Ag3 K1 O2 [P-3m1, No. 164] by HSE06@PBE → theoretical smallest valence-to-conduction band gap at the same k-point 2.518 eV
GaN [P63/mmc] by rVV10 (remark: doubtful) → direction-averaged hole mass mh (harmonic mean) 1.637 mₑ; vs measured: GaN (hexagonal, P63mc): hole mass = 0.6 m_e (298 K)
Ba1 O6 Sr1 Ti2 [P4/mmm, No. 123], +6.75% shear deformation between [110] and [001] by HSEsol → theoretical smallest valence-to-conduction band gap at the same k-point 2.922 eV; vs measured: Ba1 O6 Sr1 Ti2 (alloy, Pm-3m): smallest direct gap = 3.96 eV (film, optical transmittance)
Cu2 Ga1 In1 O4 [C2/m, No. 12], 5 GPa by mBJ → conduction-band effective mass 0.56 mₑ
Cd3 Hg3 S5 Se1 [P3m1, No. 156], biaxially strained by -3% in the (0001) plane by HSE06 → theoretical smallest valence-to-conduction band gap at the same k-point 0.880 eV
Sn4Se3S5 [Cm] by PBE+D3(BJ) → Sn-site bond length averaged over the 6 nearest neighbours 2.638 Å
Al1 B1 N2 [P-62m, No. 189] by LDA → theoretical smallest valence-to-conduction band gap at the same k-point 2.554 eV
Mg1 O6 Re1 Sr2 [Fm-3m, No. 225] by PBE → volume 13 Å³/atom; vs measured: Mg1 O6 Re1 Sr2 (I4/mmm): volume = 12.30 Å³/atom (diffraction)
Al2 Ti1 W1 [Pmmm, No. 47] by PBE → volume 16 Å³/atom
Mg1 O4 Sc2 [R3m, No. 160] by LDA (remark: doubtful: it includes the strain energy of another functional's geometry) → ΔHf -3.7 eV per atom
CsCl-type LiAu [Pm-3m, No. 221] by PBE+D3(BJ) → average DOS within approximately ±0.2 eV of the Fermi level 0.256 states/eV per atom
InAlO3, sheet by HSEsol → theoretical E_gap 2.0 eV
HfSi3C4 [P3m1] by PBE → conduction-band effective mass 0.87 mₑ
As1 B2 N1 [P-4m2, No. 115] by r²SCAN (remark: without LO-TO splitting) → ω_max(Γ) 864 cm⁻¹
As3 N5 [Imm2, No. 44] by r²SCAN → lattice parameter a 2.840 Å, lattice parameter b 13.72 Å, c-axis lattice parameter 4.664 Å, density 5.385 g/cc, average nearest-neighbor distance 1.811 Å, shortest As–neighbor distance in the first coordination shell 1.747 Å
Hf2 Nb1 O6 [P-3m1, No. 164], -1.2% uniaxial strain parallel to [0001] by PBEsol → theoretical E_gap 0.0 eV
B2 MgAu [Pm-3m] by r²SCAN → average DOS within approximately ±0.2 eV of the Fermi level 0.258 states/eV per atom, average band velocity magnitude at EF 13.66 10⁵ m/s, direction-averaged ωp 9.007 eV, direction-averaged resistivity scaling figure of merit (ρ0λ) 8.818 10⁻¹⁶ Ω m²
Ge1 S1 [R3m, No. 160] by PBE → volume 21 Å³/atom; vs measured: Ge1 S1 (Pnma): volume = 20.48 Å³/atom (diffraction)
Ga1 In1 Te3 [R32, No. 155] by PBEsol (remark: doubtful) → average DOS within approximately ±0.2 eV of the Fermi level 0.088 states/eV per atom
C2 Si1 Ti1 [P63mc, No. 186] by PET-OMat-S (machine-learned potential) → ΔHf -0.1 eV per atom
As4 In5 P1 [I-4, No. 82], biaxially strained by +2% in the (001) plane by GFN1-xTB (tight binding) → strain-induced change in total energy 3.311 meV per atom, mean biaxial stress (tension positive) 0.948 GPa
monoclinic ZrO2 [P21/c, No. 14] by HSEsol → theoretical smallest valence-to-conduction band gap at the same k-point 5.197 eV; vs measured: smallest direct gap = 5.3 eV (monoclinic, electron energy loss spectroscopy)
SiC [I212121] by PBEsol → bulk modulus 192 GPa; vs measured: SiC (β, F-43m): bulk modulus = 220 GPa
Ge2 Si2 Ti3 V1 [Pm, No. 6] by PET-OMAD-S (machine-learned potential) → softest optical mode frequency at q = 0 (negative if unstable) 141.5 cm⁻¹